LaScO3 (I4/mcm) by GGA-PBE => V/N 13.4 Å3/atom [measured: LaScO3 (Pnma): volume = 13.31 Å³/atom (diffraction)]
LuMn₂AlAs (I4mm, tetragonal) by GGA-PBEsol => magnetic moment per atom 0.76 μ_B/atom
Ba₂SrTi₃O₉ (Cmmm, orthorhombic), -3.6% uniaxial strain along [010], other dimensions held by GGA-PBE => uniaxial stress (+ tensile, − compressive) -12.62 GPa
Hg (P6/mmm), +1.6% uniaxial strain along [0001], other dimensions held by DFT-LDA => calculated VBM–CBM gap 0.00 eV [measured: unstrained Hg (solid): band gap = 0 eV (a metal, no gap)]
LiSb₃O₈ (P2₁/c, monoclinic) by GGA-PBEsol => a 5.644 angstrom, unit-cell parameter b 4.731 angstrom, c-axis length 10.35 angstrom, ρ_calc 6.048 g/cm^3, mean nearest-neighbour (NN) spacing 1.984 angstrom, lattice angle β of the conventional cell 96.55 ° [measured: a = 5.602 Å (powder, X-ray diffraction, on the paper's own axes)]
rhodochrosite (MnCO₃), spins alternating (10-10) planes by PBE+U => magnetic moment per atom 0.00 μ_B/atom
TaSbO₅ (Cmcm, orthorhombic) by GGA-PBEsol => average electron effective mass 0.47 mₑ
Ga5YN6 (P3m1) by GGA-PBEsol (remark: doubtful: it includes the strain energy of another functional's geometry) => formation energy from the elements -0.82 eV per atom